Computed values

When wurtzite H<sub>4</sub>NF (+1% biaxial strain in the (0001) plane, other dimensions held) is calculated with DFT-r2SCAN (remark: without LO-TO splitting), the ω<sub>max</sub>(Γ) is 3180 cm^-1. Experimentally, unstrained H4NF (P63mc) has a highest zone-centre phonon of 2876 cm⁻¹ (powder, Raman spectroscopy).
We ran PET-MAD-S 1.6 (machine-learned potential) on half-Heusler zirconium nickel stannide (-1% biaxial strain in the (001) plane) (remark: without LO-TO splitting) and found that its ω<sub>max</sub>(Γ) is 227 cm^-1.